PBEsol run on MgHg2ZnSe4 in C2 (remark: doubtful: the gap is so narrow that the bands may be inverted) finished: average electron effective mass = 0.04 mₑ
PBEsol run on alpha-NiS in P63/mmc finished: basal-plane resistivity scaling figure of merit (ρ0λ) = 14.19 10⁻¹⁶ Ω m², ρλ product along [001] = 6.925 10⁻¹⁶ Ω m²
PBE run on NaScSTe in P2/m, Pm order with 67% unlike pairs finished: D_calc = 4.094 g cm⁻³, average nearest-neighbour interatomic distance = 2.730 Å
PBE+D3(BJ) run on AuGaSeTe in R3m finished: DOS near EF (about ±0.2 eV) = 0.620 states/eV per atom, mean magnitude of the group velocity on the Fermi surface = 4.765 10⁵ m/s
PW91 run on LiGaO2 in P4/mmm finished: hole effective mass mh* harmonically averaged over directions = 1.170 mₑ
PBE run on CSi3 in C2 finished: DOS near EF (about ±0.2 eV) = 0.254 states/eV per atom
PET-OMat-S (machine-learned potential) run on HgCd2SSe2 in Imm2 finished: bulk modulus B = 46 GPa
PBE run on Hf3NbO8 in P-4m2, -1% biaxial strain in the (001) plane finished: unit cell dimension a = 3.560 Å, c-axis lattice parameter = 10.49 Å, D_calc = 9.450 g cm⁻³, average nearest-neighbour interatomic distance = 2.051 Å, minimum first-shell coordination distance d_min of Hf = 2.056 Å, longest Hf bond length in the first coordination shell = 2.057 Å
PBEsol run on D022 TaAl3, +2% uniaxial strain along [110] finished: volume = 16 Å³/atom [lab value: unstrained TaAl3 (I4/mmm): volume 15.75 Å³/atom (293 K, diffraction)]
PBEsol run on SrCeH6 in R-3m finished: maximum site-projected spin moment = 0.147 Bohr magnetons
PBE run on TiAs in Fm-3m finished: volume = 17 Å³/atom
r2SCAN run on Mg3Sb2As2P2 in Cmm2, +1% uniaxial strain along [010] finished: volume = 27 Å³/atom
PET-MAD-S 1.6 (machine-learned potential) run on TiTaNb2N4 in P3m1 finished: E_f = -1.5 eV atom⁻¹
revPBE run on HfSiO4 in Cmmm (remark: without LO-TO splitting) finished: highest phonon wavenumber at q = 0 (without LO–TO splitting) = 823 1/cm [lab value: HfSiO4 (I41/amd): highest zone-centre phonon 1022 cm⁻¹ (powder, Raman spectroscopy)]
GFN1-xTB (tight binding) run on Ga2AlAs3 in Imm2, -2% biaxial strain in the (001) plane (remark: without LO-TO splitting) finished: highest phonon wavenumber at q = 0 (without LO–TO splitting) = 340 1/cm
PBE run on Ti8BiO7 in Cmmm, +2.4% biaxial strain in the (001) plane, other dimensions held (remark: doubtful) finished: strain energy Es = 15.61 meV per atom